Simulation summary

V$_{5}$Mo in P$\bar{3}$m1, biaxial ε$_{∥}$ = +1.2%, (0001) plane
functional: r2SCAN
cell volume per atom: 13.7 Å3/atom

V3In in Cmmm
functional: HSE12s
cell volume per atom: 15.2 Å3/atom

Pt3Au2Cu in P-3m1
functional: EAM (force field)
cell volume per atom: 15.0 Å3/atom

Co$_{2}$AgAl$_{3}$ in P4/mmm
functional: r2SCAN
cell volume per atom: 12.9 Å3/atom

KScTe$_{2}$ in R$\bar{3}$m
functional: r2SCAN
cell volume per atom: 32.6 Å3/atom

Ru2Al3 in I4/mmm, -2% uniaxial strain along [100]
functional: r2SCAN+rVV10+SOC
cell volume per atom: 13.3 Å3/atom

TiS in P6$_{3}$/mmc
functional: AM05+SOC
cell volume per atom: 14.2 Å3/atom
lab value: volume 15.18 Å³/atom (diffraction)

Ta$_{6}$O in C2/m
functional: r2SCAN
cell volume per atom: 16.3 Å3/atom

stannite CuZn2InS4 in I-42m, +2.4% uniaxial strain along [110]
functional: PBEsol
cell volume per atom: 20.1 Å3/atom

Bi$_{2}$Te$_{2}$Se in Immm
functional: PBEsol
cell volume per atom: 32.9 Å3/atom

Al$_{5}$N$_{4}$As in Imm2
functional: HISS
cell volume per atom: 11.9 Å3/atom

YZrAl4 in F-43m
functional: SOGGA
cell volume per atom: 18.4 Å3/atom

SnAs in P6$_{3}$/mmc
functional: r2SCAN
cell volume per atom: 24.2 Å3/atom

Hg$_{2}$PdCu$_{3}$ in P$\bar{3}$m1
functional: HSE06
cell volume per atom: 15.3 Å3/atom

ordered In$_{0.6}$Al$_{0.4}$Sb in I$\bar{4}$m2
functional: PBEsol+D3(BJ)
cell volume per atom: 31.4 Å3/atom

Y$_{2}$LuAlO in P4/mmm, under 10 GPa
functional: optB86b-vdW
cell volume per atom: 18.5 Å3/atom

Zn$_{4}$SnSb in P4/mmm
functional: revTPSS
cell volume per atom: 20.2 Å3/atom

CaAlNbIr2 in I-4m2
functional: vdW-DF-C09
cell volume per atom: 19.1 Å3/atom

AgSn$_{2}$Te$_{3}$ in Immm
functional: HSE03
cell volume per atom: 29.1 Å3/atom

ordered SrMg$_{0.5}$Zn$_{0.5}$ in P4mm
functional: HSE06
cell volume per atom: 35.0 Å3/atom

LiCo$_{2}$P$_{2}$ in I4/mmm
functional: r2SCAN
cell volume per atom: 12.2 Å3/atom

V2MoAl in Immm
functional: BEEF-vdW
cell volume per atom: 14.4 Å3/atom

zinc blende HgSe, biaxial ε$_{∥}$ = -3%, (111) plane
functional: WC
cell volume per atom: 28.2 Å3/atom
lab value: unstrained HgSe (F-43m): volume 28.07 Å³/atom (diffraction)

In$_{2}$N in P6$_{3}$mc
functional: HSE12
cell volume per atom: 17.0 Å3/atom

Li$_{2}$ZnSiS$_{4}$ in I$\bar{4}$
functional: PBEsol
cell volume per atom: 19.0 Å3/atom

ordered YRh$_{2}$Al$_{0.5}$Ga$_{1.5}$ in Amm2
functional: r2SCAN+rVV10
cell volume per atom: 17.5 Å3/atom

ordered In$_{0.5}$Ga$_{0.5}$N in R$\bar{3}$m, biaxial ε$_{∥}$ = -0.8%, (10$\bar{1}$0) plane
functional: r2SCAN
cell volume per atom: 10.9 Å3/atom

ordered Na$_{0.5}$Li$_{0.5}$TaS$_{2}$ in P$\bar{3}$m1
functional: r2SCAN
cell volume per atom: 16.7 Å3/atom

Ca2Zn3Se3TeS in Cm
functional: PBEsol
cell volume per atom: 24.8 Å3/atom

Sc2RhSn in P4/mmm
functional: optPBE-vdW
cell volume per atom: 20.0 Å3/atom

NbCrCo in Imma, at 12 GPa
functional: r2SCAN
cell volume per atom: 12.5 Å3/atom

W2Nb2SSe7 in P3m1
functional: r2SCAN+rVV10
cell volume per atom: 21.1 Å3/atom